Computed values

At the r²SCAN level, orthorhombic Sc3HfN4 (space group Cmmm, No. 65) (-1% [001] uniaxial strain) shows an a of 6.388 angstrom, a b-axis lattice constant of 9.027 angstrom, a c-axis lattice parameter of 3.153 angstrom, a mass density of 6.746 g cm⁻³, a mean nearest-neighbour distance of 2.234 angstrom and a shortest bond length from N to its first coordination sphere of 2.221 angstrom. According to r²SCAN+D3(BJ), triclinic C26H26Br2N2O3 (space group P-1, No. 2) (remark: doubtful) has a mh* (harmonic average over directions) of 2.081 mₑ. At the r²SCAN level, tetragonal CuGa2SbS2 (space group I-4m2, No. 119) shows a mass density of 4.914 g cm⁻³, a mean nearest-neighbour distance of 2.387 angstrom, an a of 3.996 angstrom and a mean bond length between the Sb site and its 4 nearest neighbours of 2.574 angstrom. According to r²SCAN, cubic Rb2O (space group Fm-3m, No. 225) (in the unit cell of K2O) has a polycrystalline Poisson's ratio ν (Hill average) of 0.362, a vL (polycrystal) of 4.176 km s⁻¹, a transverse sound velocity vt of the polycrystalline aggregate of 1.943 km s⁻¹ and an elastic Debye temperature θD of 234.3 K. At the HSE level, cubic TiMo2Mn (space group F-43m, No. 216) shows a theoretical bandgap of 0.00 eV. According to GGA-PBEsol, monoclinic Hf5Zr3Pt2Cu2 (space group Cm, No. 8) (external pressure of 6 GPa) has a volume of 18.1 Å3/atom. According to LAK, SrTaNO2 (space group Ima2) (-4.5% biaxial strain in the (001) plane) has a theoretical bandgap of 1.46 eV. In the lab, unstrained SrTaNO2 (perovskite, I4/mcm) shows an optical gap of 2.1 eV (powder, 298 K, diffuse reflectance onset). According to MACE-MPA-0 (machine-learned potential), In5P2As2Sb (space group C2) has an elastic Debye temperature θD of 224.5 K. At the HSE level, tetragonal Pd5Co2Sn (space group I4/mmm, No. 139) shows a formation enthalpy of -0.53 eV/atom. At the HSE level, K2SnF6 (space group P-31m) shows a theoretical min. direct gap of 7.866 eV. According to r²SCAN, rhombohedral Sn3PtS7Te (space group R3m, No. 160) (+3% strain along [0001], no Poisson relaxation) (remark: doubtful: two programs disagree under PBEsol) has a CBM effective mass of 0.55 mₑ. At the r²SCAN level, orthorhombic IrCo2Cu2Al (space group Imm2, No. 44) shows an a of 4.160 angstrom, a b-axis lattice constant of 4.933 angstrom, a c-axis lattice parameter of 7.314 angstrom, a mass density of 10.27 g cm⁻³ and a mean nearest-neighbour distance of 2.431 angstrom. According to rMS-RPBEl, TiC (space group P63/mmc) has a theoretical bandgap of 0.00 eV. At the r²SCAN level, a freestanding sheet of Sn3S4Se2 (biaxially strained in plane by +0.75%) shows an electron affinity of 5.22 eV. At the GGA-PBEsol level, Mg6SnSiNF (space group F-43m) (-1.6% uniaxial strain along [111]) shows a strain energy per atom of 1.465 meV per atom and a σ (uniaxial, tension positive) of -1.764 GPa. According to AM05, tetragonal FePd4Ni4 (space group I4/mmm, No. 139) (+3% (110) biaxial strain) has a magnetic moment of 0.79 μB/atom. According to r²SCAN, trigonal Ag2SnSTe2 (space group P3m1, No. 156) (remark: without LO-TO splitting) has a maximum zone-center phonon frequency (no LO-TO splitting) of 198 cm-1. At the HSE06+D3 level, trigonal HfSn2SSe5 (space group P3m1, No. 156) (-0.75% [1-100] uniaxial strain) shows a theoretical bandgap of 1.30 eV. According to MACE-MPA-0 (machine-learned potential), tetragonal HfZr4MoSi4 (space group P4/m, No. 83) (remark: without LO-TO splitting) has a maximum zone-center phonon frequency (no LO-TO splitting) of 364 cm-1. At the r²SCAN level, LaCu3Sb2 (space group P-3m1) shows a formation enthalpy of -0.44 eV/atom. At the HSE06+D3(BJ) level, C6H8N2Se2 (space group P21/c) (remark: doubtful: the k-mesh, or the interpolation on it, may be too coarse) shows a theoretical bandgap of 0.00 eV. At the LDA level, low-temperature monoclinic BaBiO3 (space group P21/c, No. 14) shows a DOS within ~0.4 eV of EF of 0.092 states/eV per atom. According to r²SCAN, rhombohedral Bi (-1.5% [11-20] uniaxial strain) (remark: doubtful: the k-mesh, or the interpolation on it, may be too coarse) has a DOS within ~0.2 eV of EF of 0.076 states/eV per atom. According to rSCAN, rhombohedral Hg2Li2SrP2 (space group R-3m, No. 166) (remark: doubtful: it includes the strain energy of another functional's geometry) has a formation enthalpy of -0.47 eV/atom. According to rev-vdW-DF2, orthorhombic W6S3O (space group Amm2, No. 38) (remark: doubtful: it includes the strain energy of another functional's geometry) has a formation enthalpy of -0.26 eV/atom. At the SCAN+rVV10 level, Li2SnGeS4 (space group Cm) (-1% biaxial strain in the (100) plane) shows a theoretical bandgap of 2.19 eV. According to GGA-PBEsol, trigonal InGaAlP3 (space group P3m1, No. 156) has a volume of 21.9 Å3/atom. According to vdW-DF-cx, CsCl-type YSb has a volume of 26.9 Å3/atom. As measured, YSb (Fm-3m) has a volume of 29.28 Å³/atom (diffraction). At the r²SCAN level, a sheet of GeSeTe (remark: doubtful) shows an E_vac − EF of 5.37 eV. At the vdW-DF3-opt2 level, Y4N2STeSe (space group P-1) (P-1 order with 60% unlike pairs) (remark: doubtful: it includes the strain energy of another functional's geometry) shows an energy relative to the Cm ordering of 5.769 meV per atom. At the GGA-PBEsol level, cubic CoRu2Sb (space group Fm-3m, No. 225) (+3% (111) biaxial strain) shows a magnetic moment of 0.69 μB/atom. At the r²SCAN+D3(BJ) level, tetragonal Zr3Pt4As4 (space group I-42m, No. 121) shows a lowest optical-branch frequency at the BZ center (negative for an imaginary mode) of 82.06 cm-1.